Compound; Symmetry; System; Theory; Remark; Result; experiment
Pd3 Pt1 (100) surface; I4/mmm, #139; 5.8 Å slab; HSE06; doubtful: it includes the strain energy of another functional's geometry; surface energy γ 1.6 J m-2; -
Al1 Hf3 N1; Cmcm, #63; point defect Ca_Hf (14-fold site), x_Ca = 5.56%; r²SCAN; -; "a 3.313 Å; unit-cell edge length b 11.36 Å; cell parameter along the c axis 8.961 Å; ⟨dNN⟩ (dopant site, 2-fold coordination) 2.374 Å; relative change in volume per atom 1.476 %"; -
Nb; P63/mmc; Mo substituting for Nb (16-fold site), 1 in 36; optB88-vdW; doubtful: it includes the strain energy of another functional's geometry; ΔE_sub 0.8 eV; -
Nb2 O7 Sr3; I4/mmm, #139; neutral point defect Nb_i, supercell of 24 atoms; LDA; -; average DOS within approximately ±0.4 eV of the Fermi level 0.464 states/eV per atom; -
Co3 Cr2 Fe3 Mn3 Si5; R3m, #160; -; MACE-MPA-0 (machine-learned potential); -; formation energy from the elements -0.4 eV atom⁻¹; -
Ag2 Ca1 Sn1 (100) surface; Pmmn, #59; 12.2 Å slab; r²SCAN; -; surface energy γ 0.8 J m-2; -
Al1 In1 Se3; R3m, #160; 2D form, 2-layer slab; r2SCAN+D3(BJ); -; cleavage energy 0.4 J m-2; -
Ga1 In1 O4 Zn1; R3m, #160; point defect Hg_In, substitution level 1/4; GGA-PBEsol; -; "calculated maximum gap around the Fermi energy 0.657 eV; calculated HOMO-LUMO gap 0.000 eV"; undoped Ga1 In1 O4 Zn1 (R-3m): band gap 3.27 eV (powder, optical gap)
Sb6 Se2 Te7; Cm, #8; 2D form, 1L; HSE06+D3; -; calculated minimum direct energy gap 1.216 eV; -
O4 Ra2 Zr1 (100) surface; I4/mmm, #139; 10.5 Å slab; GGA-PBEsol; -; IP 3.6 eV; -
Cu2 O3 Zn1 (100) surface; Pmmn, #59; 7.8 Å slab; HSE06; -; IP 5.2 eV; -
Co1 Ge2 Ru1 Sr1; I-4m2, #119; point defect Ir_Co, substitution level 1/5; r2SCAN+rVV10; -; ΔE_sub -1.0 eV; -
Hf1 Mg3 Sc4 (110) surface; P4/mmm, #123; 4.5 Å slab; HSE06; doubtful: it includes the strain energy of another functional's geometry; surface energy γ 1.1 J m-2; -
Ga3 Ir1 La1 (100) surface; I4mm, #107; 6.4 Å slab; BLYP; -; vacuum work function 3.3 eV; -
Al4 O12 Ti3; R-3, #148; -; r²SCAN; -; formation energy from the elements -3.3 eV atom⁻¹; -
defect chalcopyrite HgAl2Te4; -; point defect In_Al (site 2 of 2), substitution level 1/10; r²SCAN; -; "calculated maximum gap around the Fermi energy 1.504 eV; calculated HOMO-LUMO gap 1.504 eV"; -
As2 In1 K2 Li1 (110) surface; Cmce, #64; 9.9 Å slab; GGA-PBEsol; -; electron affinity χ 2.9 eV; -
ordered Cd0.6Hg0.4Se0.2Te0.8; Imm2, #44; -; Stillinger-Weber (force field); -; lowest zone-center optical phonon frequency (negative if imaginary) 35.01 cm-1; -
Ge1 K2 Mg1 Se4; I-42m, #121; -; WC; -; average electron effective mass 0.55 m_0; -
C4 Co1 N6; P42/mnm, #136; -; HSE06; -; magnetization M 0.3 Bohr magnetons per atom; -
ordered HgS0.4Se0.4Te0.2 (100) surface; I-4m2, #119; 8.7 Å slab; LDA; doubtful: it includes the strain energy of another functional's geometry; surface energy γ 0.3 J m-2; -
C5 Nb1 Zr5; C2/m, #12; -; SevenNet-0 (machine-learned potential); without LO-TO splitting; highest phonon wavenumber at q = 0 (without LO–TO splitting) 619 cm-1; -
Hf1 Mn2 Nb1; Fm-3m, #225; -; mBEEF; -; "average DOS within approximately ±0.2 eV of the Fermi level 0.683 states/eV per atom; average electron speed at the Fermi level 4.663 10⁵ m/s; spin polarization near the Fermi level -39.55 %; maximum site-projected spin moment 0.275 μB"; -
La8Ir3; R-3; (0001) surface, 12.2 Å film; r²SCAN; -; average DOS within approximately ±0.2 eV of the Fermi level 1.223 states/eV per atom; -